DFT results

Q: What does TASK give for B2 RuSi (-2.4% [111] uniaxial strain)?
A: The calculated electronic band gap is 0.0 eV.
In the lab, unstrained RuSi (P213) shows a band gap of 0.26 eV (electrical transport).